First-principles data

Crystal & Space group & System & Theory & Result & measured \\
\hline
InGaPAs & I2$_1$2$_1$2$_1$, #24 & selenium-for-arsenic substitution (SeAs), 1 in 8 & DFT (PBE) & lattice constant a 5.884 Å; lattice constant b 5.887 Å; lattice constant c 11.67 Å; mean distance from the doped site to its 4 nearest neighbours 2.673 Å; change in volume per atom 1.343 % & - \\
HfZrGe2O8 & I-4m2 & Sb substituting for Ge (site 1 of 2), 1 in 6 & DFT (PBEsol) & lattice constant a 6.721 Å; lattice constant c 6.386 Å; mean distance from the doped site to its 4 nearest neighbours 1.933 Å; change in volume per atom 2.285 % & - \\
Sb2Se2Te & R3m & As substituting for Te, 1 in 7 & r2SCAN+D3(BJ) & lattice constant a 4.082 Å; lattice constant c 29.49 Å; mean distance from the doped site to its 3 nearest neighbours 2.712 Å; change in volume per atom -1.499 % & - \\
NaBi & - & slab cut parallel to the (110) plane, about 12 Å thick ({100} on the underlying cubic axes) & DFT (PBEsol) & lattice constant a 4.793 Å; lattice constant b 4.840 Å; mean distance to the nearest neighbour 3.331 Å; height between the outermost atoms 10.23 Å & - \\
Sn$_2$Si$_3$C$_4$Ge & Cm, #8 & - & r2SCAN meta-GGA & lattice constant a 5.920 Å; lattice constant b 3.420 Å; lattice constant c 14.45 Å & - \\
CdHgTe2 & P3m1 & - & r2SCAN meta-GGA & lattice constant a 4.640 Å; lattice constant c 7.606 Å; density 6.653 g/cm³; mean distance to the nearest neighbour 2.843 Å; shortest distance between two atoms 2.839 Å & - \\
TaSnS$_2$Se$_2$ & Pm, #6 & phosphorus-for-selenium substitution (PSe) (next to 2 Sn and 1 Ta), 1 in 8 & r2SCAN+D3(BJ) & lattice constant a 5.982 Å; lattice constant b 3.602 Å; lattice constant c 6.590 Å; mean distance from the doped site to its 3 nearest neighbours 2.540 Å; change in volume per atom -0.840 % & - \\
TaNbC$_2$ & P3, #143 & - & r2SCAN meta-GGA & lattice constant a 5.306 Å; lattice constant c 6.001 Å & - \\
Ca2ZnGeSi2 & Pmm2 & - & DFT (PBE) & lattice constant a 4.242 Å; lattice constant b 4.332 Å; lattice constant c 7.052 Å & - \\
KLiSe & P4/nmm, #129 & silver-for-lithium substitution (AgLi), 1 in 16 & DFT (PBEsol) & lattice constant a 4.452 Å; lattice constant c 7.223 Å; mean distance from the doped site to its 4 nearest neighbours 2.706 Å; change in volume per atom 0.455 % & - \\
BaSiN$_2$ & Cmce, #64 & - & DFT (PBE) & lattice constant a 5.657 Å; lattice constant b 11.59 Å; lattice constant c 7.652 Å; density 5.120 g/cm³; mean distance to the nearest neighbour 2.019 Å; shortest distance between two atoms 1.732 Å & a = 5.605, b = 11.361, c = 7.585 Å (150 K, X-ray diffraction, on the paper's own axes) \\
GaB$_3$Sb$_4$ & Pmm2, #25 & - & DFT (PBE) & lattice constant a 3.867 Å; lattice constant b 7.818 Å; lattice constant c 5.527 Å; density 5.854 g/cm³; mean distance to the nearest neighbour 2.344 Å; mean distance from Ga to its 4 nearest neighbours 2.581 Å & - \\
TiSnSi$_2$O$_8$ & Immm, #71 & boron-for-silicon substitution (BSi), 1 in 6 & DFT (PBE) & lattice constant a 5.950 Å; lattice constant b 6.313 Å; lattice constant c 6.435 Å; mean distance from the doped site to its 6 nearest neighbours 1.934 Å; change in volume per atom 2.573 % & - \\
zinc-blende MgSe & F-43m & Fe substituting for Mg, 1 in 27 & DFT (PBEsol) & lattice constant a 5.924 Å; mean distance from the doped site to its 4 nearest neighbours 2.449 Å; change in volume per atom -0.626 % & - \\
CdGeAs$_2$ (cadmium germanium arsenide) & Amm2, #38 & indium-for-germanium substitution (InGe) (site 1 of 2), 25% In & DFT (PBE) & lattice constant a 8.526 Å; lattice constant b 8.387 Å; lattice constant c 12.17 Å; mean distance from the doped site to its 4 nearest neighbours 2.716 Å; change in volume per atom 1.294 % & - \\
WSiC$_2$ & P3m1, #156 & indium-for-tungsten substitution (InW) (site 2 of 2), 25% In & r2SCAN meta-GGA & lattice constant a 3.157 Å; lattice constant c 11.06 Å; mean distance from the doped site to its 4 nearest neighbours 2.191 Å; change in volume per atom 3.703 % & - \\